PET-OMAD-S (machine-learned potential) run on SrAuAs (space group P6_3/mmc) finished: V/N = 24.1 Å³ per atom
DFT (r2SCAN) run on MnIr3Al2 (space group P-3m1) finished: V/N = 13.7 Å³ per atom
DFT (PBEsol) run on PbZn3SeTe3 (space group Amm2) finished: V/N = 29.3 Å³ per atom
TM run on potassium cyanide (space group R3m), under 10 GPa finished: V/N = 14.5 Å³ per atom
rev-vdW-DF2 run on VPtS4 (space group Cm), parallel (FM) spin order finished: V/N = 18.6 Å³ per atom
PET-OMAD-S (machine-learned potential) run on ordered Al1.5Ga0.5Se3 (space group Cm), +1.5% biaxial strain parallel to (001) finished: V/N = 28.0 Å³ per atom
DFT (PBEsol) run on elpasolite Cs2KGaF6, ε_[001] = +3%, uniaxial finished: V/N = 18.2 Å³ per atom
DFT (r2SCAN) run on In2GaPAs2 (space group Imm2) finished: V/N = 25.5 Å³ per atom
DFT (PBEsol) run on InNi5 (space group P-62m) finished: V/N = 11.8 Å³ per atom
optB88-vdW run on UCdO4 (space group R-3m) finished: V/N = 12.9 Å³ per atom; vs experimental value: UCdO4 (Cmmm): volume = 14.09 Å³/atom (diffraction)
SevenNet-l3i5 (machine-learned potential) run on bismite (bismuth oxide), ε_[100] = -2%, uniaxial finished: V/N = 17.0 Å³ per atom; vs experimental value: unstrained Bi2O3 (P21/c): volume = 16.51 Å³/atom (diffraction)
DFT (r2SCAN) run on Nb15V (space group Cmmm) finished: V/N = 17.7 Å³ per atom